First-principles data

La2Ni2In (#127) by SCAN => density of states N(E) averaged over approximately EF ± 0.2 eV 0.665 states/eV per atom
MgSnN2 (#166) by mTASK => conduction-band effective mass 0.20 m_0
AuNi2InSb (#156) by GGA-PBEsol => density of states N(E) averaged over approximately EF ± 0.2 eV 0.407 states/eV per atom, Hill shear modulus 45.03 GPa, Young's modulus (Voigt–Reuss–Hill average) 121.2 GPa, elastic stiffness constant C11 194.8 GPa, elastic stiffness constant C12 121.0 GPa, elastic stiffness constant C13 86.80 GPa
Ag2CdZn3Ga2S8 (P1), +1.5% uniaxial strain along [010] by SevenNet-0 (machine-learned potential) => strain energy 0.882 meV atom⁻¹, uniaxial stress (tension positive) 0.867 GPa
Hg2SiTe4 (#121) by r²SCAN => theoretical Eg 1.0 eV
TiNbN2 (#123), -0.8% biaxial strain parallel to (001) by GGA-PBEsol => mean atomic volume 10 Å3/atom
KZnCoH6 (#149) by GGA-PBEsol => mean atomic volume 10 Å3/atom
URhGa5 (#123) by HSE => mean atomic volume 18 Å3/atom
Co3CuNi4 (#8) by r²SCAN (remark: doubtful: it includes the strain energy of another functional's geometry) => formation energy 0.0 eV atom⁻¹
TiCo2NiSi5 (#156), +0.8% [11-20] uniaxial strain by r²SCAN => a-axis lattice constant 3.817 Å, c lattice constant 9.382 Å, mass density 5.093 g/cm3, ⟨dNN⟩ 2.309 Å, distance from nickel to the closest atom in its first coordination shell 2.322 Å, first-shell Ni bond distance (max.) 2.491 Å
C4H10N12O8 (#15), at p = 1.5 GPa by PBEsol+D3(BJ) (remark: doubtful: the k-points may have missed a band edge, or a crossing of bands) => hole conductivity effective mass (directional harmonic mean) 2.277 m_0
PdNi3Si2 (#187) by r²SCAN => mass density 8.019 g/cm3, ⟨dNN⟩ 2.349 Å, a-axis lattice constant 3.991 Å, c lattice constant 5.084 Å, average Pd-site bond length (11 nearest neighbors) 2.540 Å
MoWO6 (#99) by HSE06@PBE => theoretical Eg 1.8 eV
CaPdAgSi2 (#119) by rMS-RPBEl => density of states N(E) averaged over approximately EF ± 0.2 eV 0.423 states/eV per atom
La3Ru2NiSn3 (P-62m) by GGA-PBEsol (remark: without LO-TO splitting) => highest-frequency Γ mode without LO–TO splitting 183 cm^-1
Al3B3Sb4As2 (P3m1) by AM05 => mean atomic volume 22 Å3/atom
Zr2SnC MAX phase (P63/mmc) by MACE-MPA-0 (machine-learned potential) => Hill shear modulus 94.29 GPa, Young's modulus (Voigt–Reuss–Hill average) 235.8 GPa, elastic stiffness constant C11 281.6 GPa, elastic stiffness constant C12 108.0 GPa, elastic stiffness constant C13 89.41 GPa, elastic stiffness constant C33 279.1 GPa; vs experiment: Young's modulus = 178 GPa (211 MAX phase)
ZrIr7 (#225) by WC => density of states N(E) averaged over approximately EF ± 0.2 eV 0.747 states/eV per atom
RbK2Cu3P2 (#166), +2.25% [11-20] uniaxial strain by LDA (remark: doubtful) => hole conductivity effective mass (directional harmonic mean) 0.853 m_0
ZnSiPBi (#9) by GGA-PBEsol => theoretical smallest valence-to-conduction band gap at the same k-point 0.450 eV
FePt6Cu (#123) by r²SCAN => magnetic moment per atom 0.6 μ_B/atom; vs experiment: FePt6Cu (alloy, Pm-3m): saturation moment per atom = 0.5125 μB (5 K, SQUID magnetization at 5 T)
ZrP2O6H2 (P-3m1), -1.6% biaxial strain in the (0001) plane by HSE06+D3 (remark: doubtful) => hole conductivity effective mass (directional harmonic mean) 1.797 m_0
I (#139) by LDA (VWN) => density of states N(E) averaged over approximately EF ± 0.2 eV 0.513 states/eV per atom
rhombohedral Al4C3, applied [0001]–[11-20] shear of +2.25% by SOGGA => hole conductivity effective mass (directional harmonic mean) 0.725 m_0, strain energy 1.871 meV atom⁻¹, shearing stress (τ) 2.326 GPa